Calculated properties

Compound  Symmetry  Case  Theory  Remark  Result  measured
ordered W0.25Mo0.75  P2/m, no. 10  biaxially strained by +1.5% in the (001) plane  EAM (force field)  -  mean atomic volume 16.0 Å3/atom  -
Cu2La2SnZn  Pc, no. 7  -  PET-OMat-S (machine-learned potential)  without LO-TO splitting  top zone-centre optical mode 213 1/cm  -
LiFe6P4  P-6m2  -  WC  -  electronic DOS in a window of about ±0.4 eV centered on the Fermi energy 0.929 states/eV per atom; spin polarization ratio near the Fermi energy -37.29 %; max. atomic spin moment ms 1.336 μ_B  -
Ca2NbO6Sc  I4/m, no. 87  -  CHGNet 0.3.0+D3(BJ) (machine-learned potential)  -  lowest optical phonon frequency at Γ (imaginary shown as negative) -143.2 1/cm  -
Ba3O9Ti2Zr  P4/mmm, no. 123  -  HSE03  -  computed minimum direct energy gap 3.151 eV  -
WMoSeSTe2  P3m1  -1.6% uniaxial strain along [11-20]  HSE06  -  computed minimum direct energy gap 1.377 eV  -
CaAl2HfO6  P4/mmm  on the lattice of SrAl2HfO6  PBEsol  -  computed electronic band gap 2.07 eV  -
GeNi2Pt2Si3  Pm, no. 6  -  PBE  -  E_f -0.54 eV/atom  -
Au2CoCu  C2/m, no. 12  at 3 GPa  PBEsol  -  mean atomic volume 14.3 Å3/atom  -
FeLiS2  P-3m1, no. 164  +5.4% shear, axes [0001] and [1-100]  PBEsol  -  electronic DOS in a window of about ±0.2 eV centered on the Fermi energy 0.846 states/eV per atom; mean Fermi speed 1.361 10⁵ m/s; spin polarization ratio near the Fermi energy -88.65 %; max. atomic spin moment ms 0.860 μ_B  -
BrPSi  Ima2, no. 46  -  GW (G₀W₀@PBEsol)  -  computed electronic band gap 1.94 eV  -
Ag  -  -  EAM (force field)  -  mean atomic volume 17.1 Å3/atom  volume = 17.05 Å³/atom (293 K, diffraction)
HfO8TiZr2  Pm, no. 6  biaxially strained by +3% in the (001) plane  PBE  -  mean atomic volume 20.5 Å3/atom  -
Ag6AsO8P  P23, no. 195  at 12 GPa  PBE+D3  -  mean atomic volume 12.9 Å3/atom  -
N6Nb2Ta3V  P3, no. 143  biaxially strained by -1.2% in the (0001) plane  r2SCAN+SOC  -  electronic DOS in a window of about ±0.4 eV centered on the Fermi energy 0.137 states/eV per atom  -
MoReS3Se  P3m1, no. 156  biaxially strained by -2% in the (0001) plane  PBE+D3(BJ)  -  cell parameter a 3.072 angstrom; unit cell dimension c 12.55 angstrom; D_calc 7.405 g/cm3; avg. NN distance rNN 2.412 angstrom; shortest center-to-vertex distance in the Mo coordination polyhedron 2.385 angstrom; distance from molybdenum to the furthest atom in its first coordination sphere 2.386 angstrom  -
La2CaMoO6  R-3  -  MACE-MPA-0 (machine-learned potential)  -  mean atomic volume 14.6 Å3/atom  -
TlNdTe2  R-3m  -  WC  -  net magnetic moment μ 0.76 μB/atom  -
ordered Hg0.5Zn0.5Te  P-4m2, no. 115  -  PBE  -  mean atomic volume 32.8 Å3/atom  -
Ru4Cu3Al3  C2/m  +3% biaxial strain in the (001) plane, other dimensions held  PBEsol  -  electronic DOS in a window of about ±0.2 eV centered on the Fermi energy 0.869 states/eV per atom; E(ε) − E(0) 27.56 meV atom⁻¹; average of the two in-plane principal stresses (tension taken as positive) 10.71 GPa  -
OPb  -  two-dimensional (2D) nanosheet, biaxial strain ε∥ = +1.5%  MACE-MPA-0 (machine-learned potential)  -  lowest optical phonon frequency at Γ (imaginary shown as negative) 72.32 1/cm  -
AgNaO  F-43m, no. 216  -  PBEsol  doubtful  lowest optical phonon frequency at Γ (imaginary shown as negative) 122.5 1/cm  -
GaP  -  -  PBE+D3  -  mean atomic volume 20.8 Å3/atom  volume = 20.24 Å³/atom (diffraction)
MoO5V  P4/n, no. 85  biaxially strained by +2.4% in the (001) plane  r2SCAN  -  max. atomic spin moment ms 0.947 μ_B  unstrained MoO5V (P4/n): ordered moment = 0.41 μB (for V, 2 K, neutron powder diffraction)
ordered Si0.5Ge0.5  P63/mmc, no. 194  -  optB86b-vdW  doubtful: it includes the strain energy of another functional's geometry  E_f 0.34 eV/atom  -
NbMoS3Se  -  sheet, +0.5% biaxial strain in its plane  AM05  doubtful  work function Φ 5.90 eV  -
Hf3S4Se2  P3m1, no. 156  -  LDA  -  mean atomic volume 21.5 Å3/atom  -
BiK2O6Ta  Fm-3m, no. 225  -  MACE-MPA-0 (machine-learned potential)  -  lowest optical phonon frequency at Γ (imaginary shown as negative) 88.86 1/cm  -
ordered Sr0.5Ca0.5O  P-6m2, no. 187  -  PBEsol  -  mean atomic volume 15.1 Å3/atom  -
BiRh2SbZr2  R3m, no. 160  ε_[0001] = +0.5%, uniaxial  PBE  -  cell parameter a 4.503 angstrom; unit cell dimension c 22.27 angstrom; D_calc 9.159 g/cm3; avg. NN distance rNN 2.736 angstrom; shortest center-to-vertex distance in the Bi coordination polyhedron 2.785 angstrom; distance from bismuth to the furthest atom in its first coordination sphere 2.815 angstrom  -
Ca2ClF3  R3m, no. 160  at 6 GPa  PBE  doubtful  directional harmonic mean hole mass ⟨1/mh*⟩⁻¹ 1.942 m0  -
InScO3  P3m1  -  PBEsol  -  lowest optical phonon frequency at Γ (imaginary shown as negative) 134.4 1/cm; orientationally averaged electronic relative permittivity εr,∞ 5.181  -